{"formula": "Pt2AgZn", "sg": "P4/mmm, No. 123", "xc": "PBE", "electronic DOS in a window of about ±0.2 eV centered on the Fermi energy [states/eV per atom]": 0.341, "⟨v_F⟩ [10⁵ m/s]": 9.123}
{"formula": "ordered CdS0.8Se0.2", "sg": "Cm, No. 8", "case": "Mn_{Cd} (site 3 of 5), substitution level 1/15", "xc": "MACE-MPA-0+D3(BJ) (machine-learned potential)", "substitution energy [eV]": 0.06}
{"formula": "InGaZnO4", "sg": "R3m", "case": "Ge substituting for Ga, 1 in 4", "xc": "PBEsol", "calculated widest band gap in the vicinity of the Fermi level [eV]": 0.979, "calculated occupied-unoccupied gap [eV]": 0.000, "expt.": "undoped InGaZnO4 (R-3m): band gap 3.5 eV (single crystal)"}
{"formula": "YSc2InN4", "sg": "I-4m2, No. 119", "case": "(100)-oriented surface, 11.6 Å thick film", "xc": "RPBE", "remark": "doubtful: it includes the strain energy of another functional's geometry", "surface energy γ [J m⁻²]": 0.78}
{"formula": "SnSiGe2", "sg": "Pmn21", "case": "(100) surface, 4.1 Å film, hydrogen-capped", "xc": "PBEsol", "excess energy per unit surface area vs. the bulk and free H2 molecules [J m⁻²]": 0.295}
{"formula": "In2Al3GaN6", "sg": "Cm, No. 8", "xc": "PBE", "crystallographic density D_x [g/cm³]": 5.146, "average nearest-neighbor distance [angstrom]": 1.955, "length of lattice vector a [angstrom]": 12.04, "b lattice parameter [angstrom]": 3.277, "unit-cell parameter c [angstrom]": 7.867, "β (conventional cell) [deg]": 105.0}
{"formula": "NaCrSe2", "sg": "R-3m, No. 166", "case": "(11-20)-oriented surface, 7.4 Å thick film", "xc": "PBEsol0", "E_vac − E_VBM [eV]": 5.47}
{"formula": "TiPtPb", "sg": "F-43m, No. 216", "xc": "PBEsol", "length of lattice vector a [angstrom]": 6.258, "crystallographic density D_x [g/cm³]": 12.20, "average nearest-neighbor distance [angstrom]": 2.710, "avg. distance from Pb to its 4 NNs [angstrom]": 2.710}
{"formula": "MnFeNi", "sg": "I4mm, No. 107", "xc": "MEAM (force field)", "Voigt–Reuss–Hill shear modulus [GPa]": 53.98, "E_VRH [GPa]": 145.7, "elastic tensor component C11 [GPa]": 263.8, "elastic tensor component C12 [GPa]": 83.79, "elastic tensor component C13 [GPa]": 136.6, "elastic tensor component C33 [GPa]": 211.0, "expt.": "MnFeNi (alloy, Fm-3m): shear modulus 76.1 GPa (293 K)"}
{"formula": "Y2Sc2InN5", "sg": "I4mm, No. 107", "case": "(110)-oriented surface, 9.4 Å thick film", "xc": "PBE", "remark": "doubtful: it includes the strain energy of another functional's geometry", "surface energy γ [J m⁻²]": 0.88}
{"formula": "ordered Mg0.25Cd0.25Zn0.5O", "sg": "Amm2, No. 38", "case": "(010)-oriented surface, 3.9 Å thick film", "xc": "LDA", "workfunction [eV]": 5.87}
{"formula": "tetrataenite (NiFe)", "case": "(110)-oriented surface, 8.7 Å thick film", "xc": "LDA", "workfunction [eV]": 4.59}
{"formula": "YCBr", "case": "N_{C} in a sheet, N doping level: 12.5%", "xc": "LDA", "remark": "doubtful", "workfunction [eV]": 4.93}
{"formula": "HfTaNb2N4", "sg": "P3m1, No. 156", "case": "(11-20)-oriented surface, 4.5 Å thick film", "xc": "r²SCAN", "remark": "doubtful: it includes the strain energy of another functional's geometry", "surface energy γ [J m⁻²]": 2.60}
{"formula": "Cr (chromium)", "sg": "Im-3m, No. 229", "xc": "LDA", "electronic DOS in a window of about ±0.2 eV centered on the Fermi energy [states/eV per atom]": 0.701, "⟨v_F⟩ [10⁵ m/s]": 5.388}
{"formula": "ordered GeSe0.5Te0.5", "sg": "Cm, No. 8", "case": "(010)-oriented surface, 10.1 Å thick film", "xc": "PBEsol", "E_vac − E_VBM [eV]": 4.73}